First-principles data

With PET-OMAD-S+D3(BJ) (machine-learned potential), we obtain for rhombohedral Sb2Te3 (#166) a mean atomic volume of 29.6 Å³/atom. Experiment gives it a volume of 31.97 Å³/atom (302 K, diffraction).
With LDA, we obtain for PtSiCSn (P3m1) (remark: doubtful: it includes the strain energy of another functional's geometry) a heat of formation of 0.14 eV atom⁻¹.
With r2SCAN, we obtain for cubic Y2O3 (#206) (pressure: 12 GPa) a theoretical minimum direct energy gap of 5.087 eV. In experiments on Y2O3 (Ia-3) at ambient pressure, the band gap is 5.6 eV (approximate value).
With HSE06@PBE, we obtain for Cd1 O3 Sn1 (#12) (ε_biax = +2% in the (010) plane, all other strains zero) a theoretical minimum direct energy gap of 1.875 eV. Experiment gives unstrained Cd1 O3 Sn1 (Pnma) a band gap of 3.0 eV (powder).
Calculations on Fe2PdPt3Ni2 (Pmmm) with PBEsol yield a heat of formation of -0.17 eV atom⁻¹.
Calculations on In2 La1 O6 Y1 (#156) (pressure: 6 GPa) with r2SCAN yield a reciprocal of the direction-averaged inverse hole effective mass of 4.177 m₀.
Calculations on Lu1 S4 V1 (#141) (-3% [110] uniaxial strain) with RPBE yield a reciprocal of the direction-averaged inverse hole effective mass of 1.278 m₀.
Calculations on La1 O6 Sc2 Y1 (#155) with PBE yield a reciprocal of the direction-averaged inverse hole effective mass of 0.828 m₀.
Calculations on O3 Sr1 Ti1 (#38) (-1.5% [001] uniaxial strain) with PBE yield a lowest optical phonon frequency at Γ (imaginary shown as negative) of -113.3 cm^-1, an average high-frequency dielectric constant of 6.074 and an orientationally averaged refractive index in the long-wavelength limit of 2.464. In the lab, unstrained O3 Sr1 Ti1 (Pm-3m) shows an electronic permittivity of 6.2 (square of refractive index) and a refractive index of 2.409 (single crystal, at 589 nm).
With PBE, we obtain for MnZnTi2O6 (R3) a maximum atom-resolved spin moment of 4.328 Bohr magnetons.
Calculations on Ag3 I2 Na3 O2 (#115) ((001)-plane biaxial strain: +1%) with MACE-MPA-0 (machine-learned potential) yield a strain energy per atom of 0.792 meV/atom and an average in-plane stress (tensile positive) of 0.606 GPa.
With B3LYP, we obtain for wurtzite GaN (P63mc) a theoretical VBM–CBM gap of 3.63 eV. In experiments on it, the band gap is 3.5 eV (hexagonal, 0 K).
Calculations on Be3La2P4 (P-6m2) with PBE (remark: without LO-TO splitting) yield a highest-frequency Γ mode without LO–TO splitting of 699 cm^-1.
Calculations on AgCuAl (P3m1) (at 3 GPa) with EAM (force field) (remark: without LO-TO splitting) yield a highest-frequency Γ mode without LO–TO splitting of 273 cm^-1.
With HSE06@PBE, we obtain for Rb2 Se3 (#9) (using the K2Se3 cell parameters) a theoretical VBM–CBM gap of 1.28 eV.
With PBEsol, we obtain for ordered Cd0.5Zn0.5WO4 (#3) ((001)-plane biaxial strain: -2%) (remark: doubtful) a reciprocal of the direction-averaged inverse hole effective mass of 1.378 m₀.
Calculations on rhombohedral BiFeO3 (R3c) (+2% uniaxial strain along [0001]) with MACE-MPA-0 (machine-learned potential) (remark: not the ground state) yield a mean atomic volume of 13.3 Å³/atom. Experimentally, unstrained BiFeO3 (R3c) has a volume of 12.48 Å³/atom (diffraction).
Calculations on ordered MgSi0.5Ge0.5O3 (#146) ((0001)-plane biaxial strain: +0.5%) with PBE0@PBE yield a theoretical VBM–CBM gap of 7.52 eV.
With WC, we obtain for AuCu3-type YIn3 (#221) a density of states within about 0.2 eV of the Fermi energy of 0.468 states/eV per atom.
With PBE, we obtain for Ti2GaAl (Cmmm) (-0.75% biaxial strain in the (100) plane) a mean atomic volume of 15.9 Å³/atom.
Calculations on ordered Hf0.5Zr0.5O2 (#166) with r2SCAN yield a mean atomic volume of 10.8 Å³/atom.
With MACE-MPA-0 (machine-learned potential), we obtain for Sc2GaAl3N6 (Cm) a mean atomic volume of 12.0 Å³/atom.
With PBEsol, we obtain for MgSnO3 (R32) (at 5 GPa) a lattice parameter a of 5.209 angstrom, a unit cell dimension c of 14.02 angstrom, a ρ of 5.777 g/cm³, an average distance from each atom to its closest neighbor of 2.025 angstrom and an average distance from the Mg site to its 6 nearest neighbors of 2.095 angstrom.
Calculations on Ba1 O6 Pb1 S1 (#216) with r2SCAN yield a density of states within about 0.2 eV of the Fermi energy of 1.304 states/eV per atom.
Calculations on N1 O1 P1 V2 (#10) with PBEsol yield a theoretical VBM–CBM gap of 0.00 eV.
Calculations on Co2 Pd1 (#71) ((001)-plane biaxial strain: +3%) with PBE yield a density of states within about 0.2 eV of the Fermi energy of 1.165 states/eV per atom, a Fermi velocity averaged over the Fermi surface of 2.838 10⁵ m/s, a spin polarisation near the Fermi level of -76.15 % and a maximum atom-resolved spin moment of 1.827 Bohr magnetons.
Calculations on Cd1 Cu2 O4 Sn1 (#164) ((0001)-plane biaxial strain: +2.4%) with PET-OMat-S (machine-learned potential) yield a strain energy per atom of 6.367 meV/atom and an average in-plane stress (tensile positive) of 2.750 GPa.
With RPBE, we obtain for γ′-Fe4C (Pm-3m) (+3% uniaxial strain along [111]) a density of states within about 0.2 eV of the Fermi energy of 1.059 states/eV per atom, a spin polarisation near the Fermi level of -63.26 % and a maximum atom-resolved spin moment of 3.053 Bohr magnetons.
Calculations on Cu1 F4 In1 (#65) (shear strain of +3.6% between the [010] and [100] directions) with PBE yield a maximum atom-resolved spin moment of 0.147 Bohr magnetons, a strain energy per atom of 0.358 meV/atom and a shear stress of 0.220 GPa.
Calculations on Nb2 O10 P1 Ta1 (#99) (using the TaNb2VO10 cell parameters) with PBE yield a theoretical VBM–CBM gap of 0.24 eV.
Calculations on Co3 Ge2 Si1 Ti3 (#174) ((10-10)-plane biaxial strain: +1.5%) with MACE-MPA-0 (machine-learned potential) yield a mean atomic volume of 13.7 Å³/atom.
Calculations on wurtzite AlAs (P63mc) (on the lattice of GaAs) with revPBE yield a theoretical VBM–CBM gap of 1.82 eV. When unstrained AlAs (cubic, F-43m) is measured, the band gap is 2.16 eV (indirect).